Simulation summary

Q: What does PET-OMat-S (machine-learned potential) give for tetragonal Ti4IrZn3 in #123?
A: The elastic constant C44 is 66.18 GPa, the Poisson's ratio (Hill average) is 0.353, the longitudinal speed of sound in a polycrystal is 4.930 km/s, the transverse speed of sound in a polycrystal is 2.349 km/s and the elastic Debye temperature is 316.2 K.

Measurements on VO2 (Pnma) find a volume of 11.21 Å³/atom (diffraction).
Q: What does BEEF-vdW give for paramontroseite vanadium dioxide?
A: The volume is 11.0 Å³/atom.